SrS in Pm-3m by PBEsol → volume 23.4 Å3/atom [experimental value: SrS (Fm-3m): volume = 27.14 Å³/atom (diffraction)]
cubic perovskite lanthanum titanium trioxide, P = 8 GPa by SCAN → density of states within about 0.2 eV of the Fermi energy 0.388 states/eV per atom
Hg4MnSe4Te in I-4 by HSE06 → volume 29.8 Å3/atom
Co₃Si₂ in P4/mmm, tetragonal, using the Co₃Al₂ cell parameters by r²SCAN → calculated VBM–CBM gap 0.00 eV